Within rVV10, In2GeTe4 [R-3m, No. 166] is found to have a volume per atom of 31.7 Å³ per atom.
Within DFT-r2SCAN, Mg8Ni3Mn2O13 [P1] is found to have a volume per atom of 9.5 Å³ per atom.
Within DFT-r2SCAN, Ho3S4 [I-43d, No. 220] is found to have a volume per atom of 20.1 Å³ per atom.
Cs2PbGe [Ibca, No. 73] was studied in DFT-r2SCAN, where its volume per atom equals 44.0 Å³ per atom.
Within r2SCAN+rVV10, MgAuGa [P-62m, No. 189] is found to have a volume per atom of 17.4 Å³ per atom. Experiment gives MgAuGa (P-62m) a volume of 17.62 Å³/atom (296 K, diffraction).
hafnium molybdate [C2/m, No. 12] was studied in vdW-DF3-opt2, where its volume per atom equals 14.7 Å³ per atom.
Within DFT-HSE06, TmBiO3 [R-3, No. 148] is found to have a volume per atom of 15.0 Å³ per atom.
Within DFT-r2SCAN, Cs4Sr4(AsO3)3(BO3) [R3, No. 146] is found to have a volume per atom of 21.9 Å³ per atom.
Within DFT-r2SCAN, Ag3Zn5Al3 [R3m, No. 160] is found to have a volume per atom of 15.6 Å³ per atom.
LiCuF4 [I4/mcm, No. 140] was studied in DFT-r2SCAN, where its volume per atom equals 10.4 Å³ per atom.
Within DFT-HSE06, MgZn2N2 [I-4m2, No. 119] is found to have a volume per atom of 15.6 Å³ per atom.
YThB5 [P-1, No. 2] (spin polarization neglected) was studied in DFT-r2SCAN, where its volume per atom equals 13.2 Å³ per atom.